Calculations on an atomically thin sheet of InGaSe2 with WC (remark: doubtful) yield an ionization potential of 5.99 eV.
With PET-OMAD-S (machine-learned potential), we obtain for Zn2SSe (P3m1) (-2.4% biaxial strain in the (0001) plane) an elastic strain energy of 10.74 meV atom⁻¹ and an average in-plane stress (tensile positive) of -3.549 GPa.
With rev-vdW-DF2, we obtain for MoVTe4 (P-6m2, hexagonal) (under biaxial strain of -0.75% in the (0001) plane) a density of electronic states g(E) within roughly 0.2 eV on either side of the Fermi level of 0.307 states/eV per atom, a spin polarization near E_F of -17.74 %, a max. atomic spin moment m_s of 0.851 μ_B, an elastic strain energy of 1.151 meV atom⁻¹ and an average in-plane stress (tensile positive) of -0.971 GPa.
With MACE-MPA-0 (machine-learned potential), we obtain for Fe2NiB3 (Cmcm, orthorhombic) a lowest zone-centre optic mode frequency (negative when imaginary) of 145.5 cm^-1.
With PBEsol, we obtain for ScIn2AlN4 (P3m1, trigonal) (keeping the ScIn2GaN4 lattice) an average distance from each atom to its closest neighbor of 2.047 Å and an Al-site bond length averaged over the 4 nearest neighbours of 2.012 Å.
With PET-MAD-S 1.6 (machine-learned potential), we obtain for HfWO5 (Pmma, orthorhombic) a lowest zone-centre optic mode frequency (negative when imaginary) of -255.5 cm^-1.
With PBE, we obtain for Si7C3Ge4 (R3m) (-1% biaxial strain in the (0001) plane) (remark: doubtful) an elastic strain energy of 1.454 meV atom⁻¹.
Calculations on Mg5CdO6 (C2/m) (+1.5% biaxial strain in the (001) plane, other dimensions held) with PBEsol yield an average distance from each atom to its closest neighbor of 2.133 Å, a shortest Cd–X distance (X in the first shell) of 2.279 Å and a d_max from Cd to its first coordination shell of 2.301 Å.
Calculations on rock-salt NbC (Fm-3m) with r2SCAN yield a mean atomic volume of 11.2 Å^3/atom. In experiments on it, the volume is 11.16 Å³/atom (diffraction).
With LDA (VWN), we obtain for Hf3Ti5N8 (P4mm, tetragonal) a theoretical E_gap of 0.00 eV.
With LDA (VWN), we obtain for TaNbMn4 (F-43m, cubic) (remark: doubtful) a magnetic moment per atom of 0.00 Bohr magnetons per atom.
Calculations on WMoN2 (P-3m1, trigonal) (under biaxial strain of +1% in the (11-20) plane) with SevenNet-0 (machine-learned potential) yield a mean atomic volume of 10.4 Å^3/atom.
With PBEsol, we obtain for wurtzite MgTe (P63mc, hexagonal) (under an applied pressure of 3 GPa) a mean atomic volume of 31.0 Å^3/atom. Experimentally, MgTe (P63mc) at ambient pressure has a volume of 33.00 Å³/atom (diffraction).
With rSCAN, we obtain for LaLuO3 (P21/m) (+2.4% biaxial strain in the (100) plane, other dimensions held) a theoretical minimum direct band gap of 4.436 eV. When unstrained LaLuO3 (perovskite, Pnma) is measured, the optical gap is 5.6 eV.
With PBE, we obtain for fcc Ru an elastic stiffness c44 of 241.4 GPa, a VRH Poisson's ratio of 0.251, a v_L (polycrystal) of 6.738 km/s, a shear sound speed (polycrystalline) of 3.887 km/s and a Debye temperature Θ_D from the average sound velocity of 535.1 K. Measurements on Ru (A3, P63/mmc) find a Debye temperature of 580 K. Measurements on Ru (P63/mmc) find a longitudinal speed of sound of 6.75 km/s (single crystal) and a transverse speed of sound of 3668 m/s (polycrystal, 293 K). Measurements on Ru (hcp, P63/mmc) find a Poisson's ratio of 0.25.
Calculations on VMo2N3 (P-3m1, trigonal) with r2SCAN (remark: doubtful: it includes the strain energy of another functional's geometry) yield an energy per atom referenced to the P-6m2 atomic arrangement of -12.27 meV atom⁻¹.
With PBE, we obtain for 4H-SiC (P63mc) (+1.5% biaxial strain in the (0001) plane, other dimensions held) a harmonic average of the effective mass of holes over crystal directions of 0.604 m_e, an elastic strain energy of 8.310 meV atom⁻¹ and an average in-plane stress (tensile positive) of 8.271 GPa. Experimentally, unstrained SiC (4H, P63mc) has a hole mass of 1 m_e (density-of-states).
Calculations on TiIn3O6 (R3, rhombohedral) with PBEsol yield a magnetic moment per atom of 0.04 Bohr magnetons per atom.
Calculations on rock-salt AgF (Fm-3m) with PBEsol (remark: doubtful) yield a density of electronic states g(E) within roughly 0.2 eV on either side of the Fermi level of 0.240 states/eV per atom.
Calculations on Ni3ISn2N (R3m) with PBEsol yield a mean atomic volume of 17.0 Å^3/atom.
With PBEsol, we obtain for Ba2AlTaO6 (Fm-3m) a static relative permittivity of 22.8.
With HSE06@PBE, we obtain for BaPb2Zr3O9 (Amm2, orthorhombic) (uniaxial strain ε = +3% along [100]) a theoretical minimum direct band gap of 4.370 eV.
With r2SCAN, we obtain for GeSi3 (P-4m2, tetragonal) a theoretical minimum direct band gap of 0.856 eV.
With revTPSS, we obtain for NiAs-type MoN (P63/mmc, hexagonal) (uniaxial strain ε = +1.5% along [11-20]) a density of electronic states g(E) within roughly 0.2 eV on either side of the Fermi level of 0.462 states/eV per atom and a mean Fermi velocity ⟨v_F⟩ of 6.983 10⁵ m/s.
With vdW-DF-cx, we obtain for W4Mo3 (I4mm, tetragonal) a density of electronic states g(E) within roughly 0.2 eV on either side of the Fermi level of 0.798 states/eV per atom.
Calculations on zinc-blende SnGe with PET-OMAD-S (machine-learned potential) yield a bulk modulus B_0 of 49 GPa.
Calculations on CrFeCuGa (P4mm, tetragonal) (under an applied pressure of 4 GPa) with PBE yield a mean atomic volume of 12.7 Å^3/atom.
With MEAM (force field), we obtain for FeMnNi (Fmm2) (+1% uniaxial strain along [100]) a mean atomic volume of 11.8 Å^3/atom.
Calculations on 3R-WS2 (under biaxial strain of -3% in the (0001) plane) with PBE0@PBE yield a theoretical minimum direct band gap of 3.563 eV. Measurements on unstrained WS2 (3R, R3m) find a smallest direct gap of 2.06 eV (77 K, A exciton transition energy, exciton binding not added).
With PBEsol, we obtain for K2Mg3Ga3 (R3m, rhombohedral) ([11-20], [1-100] shear strain component = +2.25%) a density of electronic states g(E) within roughly 0.2 eV on either side of the Fermi level of 0.315 states/eV per atom, an elastic strain energy of 0.402 meV atom⁻¹ and a shear component of the stress tensor of 0.235 GPa.
Calculations on Hf9Mo3CrGa (P63/mmc, hexagonal) with PBE yield a ΔE_f of -0.14 eV/atom.
With SCAN, we obtain for ScNbO4 (Cmmm, orthorhombic) an electron band mass of 0.87 m_e.